Within r2SCAN, a (11-20)-oriented film of BaPdAs (approximately 9 Å thick) is found to have a work function of 3.3 eV.
The (110) surface of Y5RuAg4 (P4/mmm) (9.9 Å film) was studied in r2SCAN, where its surface energy σ equals 1.1 J/m2.
Sc5CuZn4 (110) (No. 123) (9.3 Å thick layer) was studied in r2SCAN, where its work function equals 3.8 eV.
Within SG4, Ag_Au in BaAuCu (No. 187) (1/8 substitution) (remark: doubtful) is found to have a DOS within ~0.4 eV of EF of 0.405 states/eV per atom.
Ti2PtAl3 (No. 194) was studied in MACE-MPA-0 (machine-learned potential), where its volume equals 16 A^3/atom.
Sn_Pb (site 3 of 4) in MgPb7Se8 (No. 2) (1/14 substitution) was studied in PBEsol, where its calculated max. energy gap near EF equals 0.307 eV and its calculated gap between the highest occupied and lowest unoccupied levels equals 0.307 eV.
Ir substituting for Co in TiCoNi2 (P4/mmm) (1 in 8) was studied in PET-OMat-S (machine-learned potential), where its energy of substitution equals -0.6 eV.
Within PBEsol, CdZn3S2Se2 (No. 6) is found to have a calculated max. energy gap near EF of 1.305 eV and a calculated gap between the highest occupied and lowest unoccupied levels of 1.305 eV.
Within r2SCAN, P substituting for Se in TaPtSe2Te2 (P-3m1) (1 in 8) (remark: doubtful: it includes the strain energy of another functional's geometry) is found to have an energy of substitution of 0.6 eV.
Within PBEsol, N_S (site 2 of 3) in ordered CdS0.5Te0.5 (No. 156) (1/9 substitution) is found to have an energy of substitution of 3.3 eV.
Within r²SCAN+SOC, WPt2 (No. 63) is found to have a DOS within ~0.2 eV of EF of 0.409 states/eV per atom.
Within TM, ThAsS (100) (No. 129) (4.0 Å thick layer) (remark: doubtful: it includes the strain energy of another functional's geometry) is found to have a surface energy σ of 1.1 J/m2.
Within HSE06, In3Ga2As3Sb2 (100) (No. 44) (6.5 Å thick layer) is found to have an electron affinity of 4.4 eV.
Measurements on bulk In0.75Ga0.25As (alloy, F-43m) find a band gap of 0.57 eV (13 K, photoluminescence). ordered In0.75Ga0.25As (11-20) (No. 156) (4.2 Å thick layer) was studied in HSE06, where its calculated electronic band gap equals 2.5 eV.
Within PBEsol, N_i^{0} in Sc4GeSe3 (No. 139) (32-atom supercell, referenced to the pure elements) is found to have a formation energy of 0.1 eV.
The (100) surface of Ba4ZnO (Cmcm) (10.2 Å film) was studied in r2SCAN, where its mean NN distance equals 2.658 angstrom, its distance between the top and bottom atomic planes of the slab equals 9.242 angstrom and its closest atom–atom distance equals 2.431 angstrom.